Benchmark for C3H10NO5P (P21/c)

Volume
- calculated, r2SCAN+rVV10: 9.07 Å³/atom
- experiment: 9.46 Å³/atom (293 K, diffraction)